CuHgSiPS2 [C2221] by HSE06 -> V/N 20.2 Å³ per atom
NiCr2Te3 [R-3c] by r2SCAN -> V/N 21.9 Å³ per atom
delta-yttrium pyrosilicate [Pnma] by r2SCAN -> V/N 12.8 Å³ per atom; vs experimental value: Y2Si2O7 (C2/m): volume 12.92 Å³/atom (280 K, diffraction)
ordered Pt2Ga0.5Al0.5Ge [Pm] by r2SCAN -> V/N 16.0 Å³ per atom
Mg11GeTe8Se4 [P1] by HSEsol -> V/N 30.7 Å³ per atom
Tl2TiF6 [C2/m] by r2SCAN -> V/N 17.6 Å³ per atom
Lu12Zr10GeSiO42 [Cm] by r2SCAN -> V/N 15.3 Å³ per atom
La8Bi7IO32 [P1], nonmagnetic calculation by r2SCAN -> V/N 14.9 Å³ per atom
FeSiAsP [Pnma] by r2SCAN -> V/N 14.8 Å³ per atom
WSeS [Pnnm] by vdW-DF3-opt2 -> V/N 19.2 Å³ per atom
CaZn(NH2)2F2 [Cmcm] by HSE06 -> V/N 10.5 Å³ per atom
SrPbIn2Ge8N14 [P1] by r2SCAN -> V/N 12.8 Å³ per atom